{"compound": "Cs2Hg3Sn2S8", "space_group": "P-1", "method": "r2SCAN+D3(BJ)-ATM", "calculated electronic band gap [eV]": 2.05}
{"compound": "α-FeSi2(110) surface", "system": "9.5 Å thick layer", "expt.": "bulk FeSi2 (β, Cmce): band gap = 0.86 eV (77 K, indirect, optical measurements)", "method": "DFT-HSE06", "calculated electronic band gap [eV]": 0.00}
{"compound": "CrRh2", "system": "(010)-oriented film, t_film ≈ 14 Å, surface ∥ parent {10-10}_hex", "method": "HSEsol", "calculated electronic band gap [eV]": 0.00}
{"compound": "Sc5GeS5", "system": "(100)-oriented film, about 11 Å thick, orientation given in the ordered crystal's axes, with yttrium in place of the outermost scandium", "method": "DFT-PBEsol", "calculated electronic band gap [eV]": 0.00}
{"compound": "beta-TeO3(10-10) surface", "system": "4.3 Å thick layer", "expt.": "bulk TeO3 (R-3c): optical gap = 3.1 eV (at an unstated temperature, by diffuse reflectance)", "method": "DFT-r2SCAN", "remark": "doubtful: the cells may differ in a second way, such as a distortion that only some of them made, so their differences needn't come from the stated change", "calculated electronic band gap [eV]": 2.10}
{"compound": "HfGe(010) surface", "space_group": "Cmcm", "system": "10.0 Å thick layer", "expt.": "bulk HfGe (Pnma): band gap = 0 eV (metallic, no gap)", "method": "DFT-HSE06", "calculated electronic band gap [eV]": 0.00}
{"compound": "Nb2WB6", "space_group": "R-3m", "method": "DFT (LDA)", "calculated electronic band gap [eV]": 0.00}
{"compound": "Sc8Ta(001) surface", "space_group": "I4/mmm", "system": "9.0 Å thick layer", "method": "HSE03", "calculated electronic band gap [eV]": 0.00}
{"compound": "YCoGa", "space_group": "P-62m", "method": "HSE12s", "calculated electronic band gap [eV]": 0.00}
{"compound": "SrCaNCl", "space_group": "R3m", "system": "(11-20) surface, 3.7 Å film", "method": "DFT-PBEsol", "calculated electronic band gap [eV]": 0.98}
{"compound": "ZrTaSi(100) surface", "space_group": "P4/nmm", "system": "3.8 Å thick layer", "method": "DFT (LDA)", "calculated electronic band gap [eV]": 0.00}
{"compound": "FeRhPd(110) surface", "space_group": "P4/nmm", "system": "3.8 Å thick layer", "method": "DFT-HSE06", "calculated electronic band gap [eV]": 0.00}
{"compound": "TiTa", "space_group": "P4/mmm", "method": "DFT-HSE06", "calculated electronic band gap [eV]": 0.00}
{"compound": "BaBiBO4", "space_group": "C2/m", "method": "HSE03", "calculated electronic band gap [eV]": 3.97}
{"compound": "InAl3Sb4", "space_group": "Cm", "method": "DFT-HSE06", "calculated electronic band gap [eV]": 1.15}
{"compound": "ZrTiN(010) surface", "space_group": "C2/m", "system": "6.3 Å thick layer", "method": "DFT-HSE06", "calculated electronic band gap [eV]": 0.00}
{"compound": "ScNi", "space_group": "Pm-3m", "system": "(110) surface, 8.8 Å film", "method": "DFT-HSE06", "calculated electronic band gap [eV]": 0.00}
{"compound": "Nb8Rh", "space_group": "I4/mmm", "method": "DFT-HSE06", "calculated electronic band gap [eV]": 0.00}
{"compound": "TiMoGe4", "space_group": "Pmn2_1", "method": "rVV10", "calculated electronic band gap [eV]": 0.00}
{"compound": "TaNi4Al5(110) surface", "space_group": "P4/mmm", "system": "8.0 Å thick layer", "method": "HSE12s", "calculated electronic band gap [eV]": 0.00}
{"compound": "TlCuF3", "space_group": "I4/mcm", "system": "(100) surface, 8.9 Å film", "method": "r2SCAN+rVV10+SOC", "calculated electronic band gap [eV]": 0.00}
{"compound": "Y3FeAl3Sn2", "space_group": "P-62m", "method": "DFT-HSE06", "calculated electronic band gap [eV]": 0.00}
{"compound": "HfAu5(100) surface", "space_group": "C2/m", "system": "4.4 Å thick layer", "method": "DFT-HSE06", "calculated electronic band gap [eV]": 0.00}
{"compound": "PdAg2(001) surface", "space_group": "Pnma", "system": "4.5 Å thick layer", "method": "optB88-vdW", "calculated electronic band gap [eV]": 0.00}
{"compound": "BaIrGa2(11-20) surface", "space_group": "R-3m", "system": "4.3 Å thick layer", "method": "HSE12", "calculated electronic band gap [eV]": 0.00}
{"compound": "Al3GaBP5", "space_group": "Cm", "method": "DFT (LDA)", "calculated electronic band gap [eV]": 1.00}
{"compound": "L12-ordered AgCu3(111) surface", "system": "6.4 Å thick layer", "method": "DFT-PBEsol", "calculated electronic band gap [eV]": 0.00}
{"compound": "ordered Sr2Zn0.5Cd0.5Ge2OS6", "space_group": "P-4", "method": "DD-PBE0", "calculated electronic band gap [eV]": 4.18}
{"compound": "Sn3AsTe2", "space_group": "C2/m", "method": "HISS+SOC", "calculated electronic band gap [eV]": 0.00}
{"compound": "Pb2Cl5F", "space_group": "I4mm", "method": "DFT-HSE06", "calculated electronic band gap [eV]": 1.98}
{"compound": "Sc6ZnBi2", "space_group": "P-62m", "system": "(10-10) surface, 20.2 Å film", "method": "DFT-HSE06", "calculated electronic band gap [eV]": 0.00}
{"compound": "Zr3S3Se2Te", "space_group": "Cm", "method": "HSE06+D3", "calculated electronic band gap [eV]": 0.53}